DFT results

At the DFT-PBEsol level, CdO2Zn [#156] ([0001] axis strained uniaxially by +1%) shows a mean strain normal to the load axis of -0.413 %.
According to DFT-PBEsol, marcasite-type ruthenium diphosphide has a bulk modulus B_0 of 208 GPa.
At the vdW-DF-cx level, HfN2V [#156] shows a N(E) within ~0.4 eV of E_F of 0.563 states/eV per atom.
According to DFT-PBEsol, Cr3KO8 [#12] ([001] axis strained uniaxially by +2%) (remark: doubtful: the gap is so narrow that the bands may be inverted) has an electron band mass of 1.05 m_0.
According to DFT-PBEsol, IGZO [#160] ((0001) plane strained biaxially by +1.2%) (remark: doubtful) has a static relative permittivity of 11.6.
At the rigid-ion Morse (force field) level, Ruddlesden-Popper barium orthostannate [#139] ((001) plane strained biaxially by +1.5%) shows a strain energy per atom of 4.656 meV per atom and an average in-plane stress (σ_xx + σ_yy)/2 (tensile > 0) of 2.934 GPa.
At the DFT-PBEsol level, O5TiW [#31] ([010] axis strained uniaxially by +1%) shows a calculated energy band gap of 1.21 eV.
At the DFT-r2SCAN level, hexagonal InNi2 [#194] (at a pressure of 4 GPa) shows a volumetric change of -2.382 %.
According to DFT-r2SCAN, P2Pb3Pt [#1] has a formation energy from the elements of -0.08 eV atom⁻¹.
At the DFT-PBEsol level, In2GaAl3N6 [Cm] (-2.25% biaxial strain in the (001) plane) shows a calculated lowest direct bandgap of 1.704 eV.
In experiments on SiO2 (C2/c), the volume is 17.22 Å³/atom (diffraction). According to PBE+D3, silica [#15] has a volume of 13.0 Å^3/atom.
At the PBE+D3(BJ) level, SSeW [#187] shows an a of 3.214 angstrom, a unit-cell parameter c of 12.46 angstrom, a density ρ of 8.781 g cm⁻³ and a mean nearest-neighbour distance of 2.473 angstrom.
At the PET-MAD-S 1.6+D3(BJ) (machine-learned potential) level, AlB3N4 [#44] (at a pressure of 1.5 GPa) shows a volume of 9.5 Å^3/atom.
At the GFN1-xTB (tight binding) level, Al8AsP7 [#8] shows a lowest Γ-point phonon frequency excluding acoustic modes (imaginary reported as negative) of 48.63 cm⁻¹.
According to PET-OMat-S (machine-learned potential), HfMoN2 [#187] has a formation energy from the elements of -0.89 eV atom⁻¹.
According to mBJ, CdMgS4Zn2 [#156] ((0001) plane strained biaxially by +0.75%) has a hole eff. mass (directional harmonic avg.) of 0.795 m_0.